DFT results

At the SCAN level, tetragonal O4Pb3Sn in I4mm, tetragonal (-2.4% equibiaxial strain in (001)) shows a computed lowest direct bandgap of 2.253 eV.
At the PBE level, monoclinic Li2NbO6Ta in C2, monoclinic (-1.5% equibiaxial strain in (001)) shows a strain energy of 4.801 meV/atom and an average in-plane normal stress (+ tensile, − compressive) of -3.727 GPa.
At the r2SCAN+rVV10 level, CdSnO2 in P4mm shows an electron effective mass of 0.34 m_0.
At the MACE-MPA-0 (machine-learned potential) level, trigonal AsCaMn2P in P3m1, trigonal (pressurized to 8 GPa) (remark: doubtful: it relaxed to a cell whose proportions differ from the given one's by over 8%) shows an average volume per atom of 16.4 Å3/atom.
At the WC level, Al3P2As in P3m1 shows an average volume per atom of 21.3 Å3/atom.
According to LAK, Nb2CN in P4/mmm (+4.5% uniaxial strain along [100]) has an average volume per atom of 11.5 Å3/atom.
According to PBE, InLiO in P4/mmm (remark: doubtful: it includes the strain energy of another functional's geometry) has a formation energy from the elements of -1.08 eV/atom.
According to PET-MAD-S 1.6 (machine-learned potential), tetragonal BiCaCdF in P4/nmm, tetragonal has a second-order elastic constant C44 of 21.91 GPa, a Poisson's ratio from the Hill-averaged bulk and shear moduli of 0.311, a polycrystalline longitudinal sound velocity of 3.264 km s⁻¹, a shear sound speed (polycrystalline) of 1.708 km s⁻¹ and a θD from elastic constants of 200.8 K.
At the LDA level, cubic CsF3Sn in Pm-3m, cubic shows an average volume per atom of 19.7 Å3/atom. As measured, CsF3Sn (P21/c) has a volume of 22.72 Å³/atom (296 K, diffraction).
At the PBE level, monoclinic CdMg3O8Zn4 in Pm, monoclinic (+1.2% equibiaxial strain in (001)) shows a strain energy of 1.777 meV/atom and an average in-plane normal stress (+ tensile, − compressive) of 1.984 GPa.
At the PBEsol level, B2 CsI (remark: without LO-TO splitting) shows a highest optical phonon frequency at Γ of 58 cm-1. Measurements on it find a highest zone-centre phonon of 63.71 cm⁻¹ (measured phonon dispersion).
According to PBE, tetragonal Ca2GaO6Sb in P4/mmm, tetragonal (remark: doubtful: the cell is unstable against strain in DFT) has a second-order elastic constant C11 of 309.0 GPa, a second-order elastic constant C12 of 82.28 GPa, a second-order elastic constant C13 of 82.43 GPa, a second-order elastic constant C33 of 246.4 GPa and a second-order elastic constant C44 of -106.9 GPa.